{"formula": "NaKNiF₄", "sg": "I4mm, No. 107", "xc": "PET-OMat-S (machine-learned potential)", "lowest ω_opt(Γ) (< 0 if imaginary) [1/cm]": -65.50}
{"formula": "NiZn2Te3", "sg": "Imm2", "xc": "MACE-MPA-0 (machine-learned potential)", "lowest ω_opt(Γ) (< 0 if imaginary) [1/cm]": 52.01}
{"formula": "zinc-blende Si₀.₅Sn₀.₅", "case": "+2% uniaxial strain along [111], other dimensions held", "xc": "PET-OMat-S (machine-learned potential)", "lowest ω_opt(Γ) (< 0 if imaginary) [1/cm]": 325.4}
{"formula": "CoGa₂", "sg": "P4/mmm, No. 123", "xc": "GGA-PBEsol", "lowest ω_opt(Γ) (< 0 if imaginary) [1/cm]": 115.2}
{"formula": "ordered In₀.₅Al₀.₅P₀.₂₅Sb₀.₇₅", "sg": "Pmm2, No. 25", "xc": "GGA-PBEsol", "lowest ω_opt(Γ) (< 0 if imaginary) [1/cm]": 39.19}
{"formula": "LiZnP", "sg": "F-43m", "case": "+1% uniaxial strain along [001]", "xc": "GGA-PBE", "lowest ω_opt(Γ) (< 0 if imaginary) [1/cm]": 218.6, "ε∞ (isotropic average)": 10.00, "directionally averaged long-wavelength refractive index": 3.163}
{"formula": "SnGeSi6", "sg": "P-42m", "xc": "GGA-PBEsol", "lowest ω_opt(Γ) (< 0 if imaginary) [1/cm]": 75.93}
{"formula": "willemite-II Si₃N₄", "case": "+2% biaxial strain in the (001) plane", "xc": "GGA-PBEsol", "lowest ω_opt(Γ) (< 0 if imaginary) [1/cm]": 266.3, "ε∞ (isotropic average)": 4.787, "directionally averaged long-wavelength refractive index": 2.188, "birefringence Δn (ne − no)": -0.017, "expt.": "unstrained Si3N4 (P63/m): electronic permittivity = 4; unstrained Si3N4 (phase not stated): refractive index = 2.1 (crystalline)"}
{"formula": "BaZrTi2O7", "sg": "Imma", "xc": "SevenNet-0 (machine-learned potential)", "lowest ω_opt(Γ) (< 0 if imaginary) [1/cm]": -227.4}
{"formula": "AgAl", "sg": "P-6m2", "case": "+1.6% uniaxial strain along [0001]", "xc": "GGA-PBE", "lowest ω_opt(Γ) (< 0 if imaginary) [1/cm]": 118.4}
{"formula": "B₄P₂AsSb", "sg": "Pmm2, No. 25", "xc": "MACE-MPA-0 (machine-learned potential)", "lowest ω_opt(Γ) (< 0 if imaginary) [1/cm]": 106.4}
{"formula": "Ca₃Cu₃SbPAs", "sg": "P6̄, No. 174", "xc": "MACE-MPA-0 (machine-learned potential)", "lowest ω_opt(Γ) (< 0 if imaginary) [1/cm]": -34.01}
{"formula": "stage-1 LiC₆", "case": "+3% biaxial strain in the (0001) plane, other dimensions held", "xc": "GFN1-xTB (tight binding)", "lowest ω_opt(Γ) (< 0 if imaginary) [1/cm]": 184.8}
{"formula": "KCo₂Mg₉", "sg": "P6/mmm, No. 191", "xc": "MACE-MPA-0 (machine-learned potential)", "lowest ω_opt(Γ) (< 0 if imaginary) [1/cm]": 51.30}
{"formula": "LuYO3", "sg": "P3m1", "xc": "DFT-LDA", "lowest ω_opt(Γ) (< 0 if imaginary) [1/cm]": 127.7, "ε∞ (isotropic average)": 4.455, "directionally averaged long-wavelength refractive index": 2.111, "birefringence Δn (ne − no)": -0.033}
{"formula": "BiScO₃", "sg": "P4mm, No. 99", "xc": "GGA-PBEsol", "lowest ω_opt(Γ) (< 0 if imaginary) [1/cm]": -112.8}
{"formula": "In₃P₂As", "sg": "P3m1, No. 156", "xc": "DFT-LDA", "lowest ω_opt(Γ) (< 0 if imaginary) [1/cm]": 43.75}
{"formula": "GaSe", "sg": "C2/m", "xc": "SevenNet-0+D3(BJ) (machine-learned potential)", "lowest ω_opt(Γ) (< 0 if imaginary) [1/cm]": 71.72}
{"formula": "BaTiO₃", "sg": "Pm3̄m, No. 221", "case": "on the lattice of SrTiO3", "xc": "GGA-PBEsol", "lowest ω_opt(Γ) (< 0 if imaginary) [1/cm]": 101.4, "ε∞ (isotropic average)": 6.701, "expt.": "unstrained BaTiO3 (tetragonal perovskite, P4mm): electronic permittivity = 5.3 (single crystal, ellipsometry)"}
{"formula": "PbSi₃", "sg": "P4̄m2, No. 115", "xc": "GGA-PBEsol", "lowest ω_opt(Γ) (< 0 if imaginary) [1/cm]": 71.72}
{"formula": "AlB2-type VB₂", "case": "-0.8% uniaxial strain along [1-100]", "xc": "PET-OMat-S (machine-learned potential)", "lowest ω_opt(Γ) (< 0 if imaginary) [1/cm]": 454.1}
{"formula": "InSbSeTe₂", "case": "ultrathin sheet, +6% biaxial strain in its plane", "xc": "revPBE", "lowest ω_opt(Γ) (< 0 if imaginary) [1/cm]": -40.86}
{"formula": "AlB2-type TiB₂", "xc": "vdW-DF-cx", "lowest ω_opt(Γ) (< 0 if imaginary) [1/cm]": 519.3}
{"formula": "cubic perovskite BaZrO₃", "xc": "GGA-PBE", "lowest ω_opt(Γ) (< 0 if imaginary) [1/cm]": 92.74, "ε∞ (isotropic average)": 4.850, "directionally averaged long-wavelength refractive index": 2.202, "birefringence Δn (ne − no)": 0.000, "expt.": "electronic permittivity = 4"}
{"formula": "InGaAlAs3", "sg": "P3m1", "xc": "r²SCAN+D3(BJ)", "lowest ω_opt(Γ) (< 0 if imaginary) [1/cm]": 46.99}
{"formula": "w-BN", "sg": "P63mc", "case": "-2% uniaxial strain along [11-20]", "xc": "GGA-PBEsol", "lowest ω_opt(Γ) (< 0 if imaginary) [1/cm]": 467.9, "ε∞ (isotropic average)": 4.638, "expt.": "unstrained BN (phase not stated): electronic permittivity = 4.5"}
{"formula": "GaVO₄", "sg": "Cmmm, No. 65", "xc": "MACE-MPA-0+D3(BJ) (machine-learned potential)", "lowest ω_opt(Γ) (< 0 if imaginary) [1/cm]": -229.1}
{"formula": "PbSrTa₂O₆", "sg": "P4/mmm, No. 123", "xc": "MACE-MPA-0 (machine-learned potential)", "lowest ω_opt(Γ) (< 0 if imaginary) [1/cm]": 53.48}
{"formula": "BaAg₂O₂", "sg": "P3̄m1, No. 164", "xc": "GGA-PBE", "lowest ω_opt(Γ) (< 0 if imaginary) [1/cm]": -49.45}
{"formula": "MoSSe", "sg": "P-3m1", "case": "-4.5% biaxial strain in the (0001) plane", "xc": "GFN1-xTB (tight binding)", "remark": "doubtful: it relaxed to a cell whose proportions differ from the given one's by over 8%", "lowest ω_opt(Γ) (< 0 if imaginary) [1/cm]": 22.08}
{"formula": "YAlPAs", "sg": "R3m, No. 160", "xc": "DFT-LDA", "lowest ω_opt(Γ) (< 0 if imaginary) [1/cm]": 24.03}
{"formula": "cubic BiF₃", "xc": "GGA-PBE", "lowest ω_opt(Γ) (< 0 if imaginary) [1/cm]": -141.0}